In₂TeSe₂ (Cc)
functional: HSE06
computed electronic band gap: 1.50 eV

KRh2P2 (I4/mmm), wavelength: 633, thickness: 10
functional: PBEsol, from the optical spectrum
intraband plasma energy ħω_p: 3.50 eV

PuCl4 (I41/amd)
functional: LDA
1/α at 30.4 nm (TDDFT): 48.3 nm
1/α at 58.4 nm (TDDFT): 9.1 nm
TD-DFT reflectivity R at λ = 30.4 nm: 0.56 %
TD-DFT reflectivity R at λ = 58.4 nm: 10.7 %
ratio of the absorption depth at 30.4 nm to that at 58.4 nm: 5.3

osmium diboride (P6₃/mmc)
functional: r2SCAN
volumetric elastic modulus: 339 GPa
elastic shear modulus: 202 GPa
Young's modulus E: 505 GPa
observed: OsB2 (Pmmn): bulk modulus = 365 GPa, Young's modulus = 410 GPa (polycrystal, nanoindentation)

VOBr (Pmmn)
functional: r2SCAN+rVV10
electron DOS mass: 7.20 m_0
minimum directional electron effective mass: 1.73 m_0
heaviest principal electron mass: 41.76 m_0
energy separation to the next conduction band at the CBM: 0.15 eV
hole density-of-states effective mass: 11.03 m_0
hole effective mass in the lightest direction: 4.75 m_0

Ca₈Si₁₉O₄₀F₁₂ (P1)
functional: r2SCAN
average volume per atom: 13.7 Å³/atom

sodium thioarsenate (Pmn2₁)
functional: r2SCAN
remark: without LO-TO splitting
maximum zone-center phonon frequency (no LO-TO splitting): 421 cm⁻¹

SnSiP (P-3m1)
functional: optB86b-vdW
ΔE_f: -0.04 eV per atom

KBaTiTaO6 (R3m)
functional: r2SCAN
bulk modulus: 130 GPa

delafossite copper indium oxide (R-3m)
functional: r2SCAN+rVV10 with independent particles and HSE06's gap, where absorption reaches 1 per μm
remark: by direct transitions alone, 1.41 eV above the indirect gap
E(α = 1 μm⁻¹): 3.14 eV

ZnIn2SnTe4 (P3m1)
functional: r2SCAN+rVV10
volumetric mass density: 5.76 g/cm3
E_hull (compound itself excluded from the hull): 61 meV/atom
cohesive energy (E_coh): 2.92 eV per atom

Ca₂RhH₇ (Fm-3m)
functional: r2SCAN
magnetic moment: 0.00 Bohr magnetons per atom